| crystal | space group | system | experimental value | method | remark | result |
|---|---|---|---|---|---|---|
| h-BN | P63/mmc | -1% biaxial strain in the (0001) plane | unstrained BN (hexagonal, P63/mmc): density = 2.28 g/cm³ (theoretical (X-ray) density); unstrained BN (hexagonal, graphite-like, P63/mmc): a = 2.504, c = 6.674 Å | rev-vdW-DF2 | - | lattice constant a 2.485 Å; lattice constant c 6.537 Å; density 2.358 g/cm³; mean distance to the nearest neighbour 1.435 Å; shortest distance from B to its first shell of neighbours 1.435 Å; longest distance from B to its first shell of neighbours 1.435 Å |
| InMgBiH6 | P3m1 | - | - | HSE06@PBE | - | calculated band gap 1.00 eV |
| Sn2GeSi | Pm | - | - | DFT-LDA | - | density of states within about 0.4 eV of the Fermi level 0.064 states/eV per atom |
| TaVN2 | P-6m2 | +2.4% biaxial strain in the (10-10) plane | - | PET-MAD-S 1.6 (machine-learned potential) | - | energy relative to the unstrained cell 24.67 meV/atom; mean in-plane stress, positive in tension 16.65 GPa |
| ZrPtS2Se2 | - | 2D sheet | - | GFN1-xTB (tight binding) | doubtful | mean electron effective mass 0.73 m_e |
| SnBiSbS4 | - | 2D sheet | - | HSE06@PBE | - | calculated band gap 1.01 eV |
| Ag2AsO3F | C2/c | uniaxial [100] strain of -1.5% | - | DFT (PBEsol) | - | volume 14.0 Å³/atom |
| ordered ZrSSe0.5Te0.5 | - | 2D sheet | - | HSE06 hybrid DFT | - | calculated band gap 0.73 eV |
| In2O | Pn-3m | - | - | r2SCAN+D4 | - | volume 21.0 Å³/atom |
| TiTaN2 | P4/mmm | +3% biaxial strain in the (001) plane | - | PET-OMat-S (machine-learned potential) | - | volume 10.7 Å³/atom |
| La2Sb | I4/mmm | - | a = 4.629, c = 18.098 Å (diffraction), density = 6.87 g/cm³ (298 K, X-ray density) | DFT (PBEsol) | - | lattice constant a 4.572 Å; lattice constant c 18.01 Å; density 7.049 g/cm³; mean distance to the nearest neighbour 3.277 Å; shortest distance from Sb to its first shell of neighbours 3.299 Å; longest distance from Sb to its first shell of neighbours 3.370 Å |
| LiI | P63mc | +1.2% isotropic strain within the (0001) plane | LiI (P63mc): optical gap = 6.12 eV (film, exciton spectrum) | GW (G0W0@PBE) | - | calculated band gap 6.35 eV |
| Sr3PSb | Pmm2 | - | - | DFT (PBEsol) | - | density 3.456 g/cm³; mean distance to the nearest neighbour 3.071 Å; lattice constant a 4.811 Å; lattice constant b 5.581 Å; lattice constant c 7.437 Å; mean distance from the Sr site to its first shell of neighbours 3.378 Å |
| Co2Pt5IrSi8 | Cm | - | - | DFT (PBEsol) | - | mean distance from the Ir site to its 10 nearest neighbours 2.608 Å |
| Li2SnWO6 | R3 | - | - | LAK | - | formation energy -2.30 eV/atom |
| ordered Cd0.5Zn0.5S | P3m1 | - | - | DFT (PBE) | - | calculated band gap 1.32 eV |
| tetragonal SnO | - | +1.2% isotropic strain within the (001) plane | unstrained SnO (P4/nmm): volume = 17.48 Å³/atom (diffraction) | rev-vdW-DF2 | - | volume 18.2 Å³/atom |
| Sn2BiSb3Te8 | Cm | - | - | rev-vdW-DF2 | - | lattice constant a 27.80 Å; lattice constant b 4.387 Å; lattice constant c 7.607 Å; density 6.587 g/cm³; mean distance to the nearest neighbour 3.082 Å; β of the conventional cell 95.32 ° |
| rock-salt CsCl | Fm-3m | +1% strain along [111], no Poisson relaxation | - | CHGNet 0.3.0 (machine-learned potential) | - | energy relative to the unstrained cell 0.230 meV/atom; uniaxial stress, positive in tension 0.164 GPa |
| YLuAl2O6 | P-3m1 | - | - | r2SCAN meta-GGA | - | lattice constant a 3.414 Å; lattice constant c 11.44 Å; density 5.954 g/cm³; mean distance to the nearest neighbour 1.927 Å; shortest distance from Al to its first shell of neighbours 1.810 Å; longest distance from Al to its first shell of neighbours 1.971 Å |
| AsI3 | - | 2D sheet, biaxial strain ε∥ = +0.5% | - | WC | - | electron affinity 3.92 eV |
| Mo2C | Pbcn | +3% biaxial strain in the (001) plane | - | DFT (PBE) | - | longest distance from Mo to its first shell of neighbours 2.161 Å; strain normal to the (001) plane -2.303 % |
| Si7C | P3m1 | +1.6% strain along [11-20], no Poisson relaxation | - | Tersoff (force field) | - | energy relative to the unstrained cell 2.264 meV/atom; uniaxial stress, positive in tension 2.574 GPa |
| Be4Se3S | P-43m | -1% biaxial strain in the (111) plane | - | GFN1-xTB (tight binding) | - | energy relative to the unstrained cell 2.458 meV/atom; mean in-plane stress, positive in tension -2.463 GPa |
| TiGeO4 | Cmmm | constrained to the SiGeO4 lattice | - | DFT-LDA | - | calculated smallest direct gap 1.289 eV |
| MgZn2O3 | P3m1 | P3m1 order with 33% unlike pairs | - | DFT (PBEsol) | - | lattice constant a 3.256 Å; lattice constant c 15.50 Å; density 4.739 g/cm³; mean distance to the nearest neighbour 1.973 Å |
| VTaO4 | Cmmm | (100)-plane biaxial strain: +1%, cell clamped out of plane | - | DFT (PBE) | - | density of states within about 0.2 eV of the Fermi level 0.537 states/eV per atom; spin polarisation near the Fermi level 97.49 %; largest spin moment on one atom 1.786 μB; energy relative to the unstrained cell 3.204 meV/atom; mean in-plane stress, positive in tension 4.662 GPa |
| KNaH2O2 | Pm | - | - | SevenNet-l3i5+D3(BJ) (machine-learned potential) | - | volume 13.3 Å³/atom |
| MgCd2O3 | P-3m1 | +2% biaxial strain in the (0001) plane | - | MACE-MPA-0 (machine-learned potential) | - | lowest optical phonon at the zone centre (negative if imaginary) 86.49 cm⁻¹ |
| Mo3P | I-42m | -0.5% isotropic strain within the (001) plane | - | DFT (PBE) | - | strain normal to the (001) plane 0.452 % |
| ScCrBC | Pmmn | - | - | DFT (PBE) | - | volume 10.9 Å³/atom |
| MgZn5O6 | Cm | -1.6% isotropic strain within the (001) plane | - | rigid-ion Morse (force field) | - | volume 11.5 Å³/atom |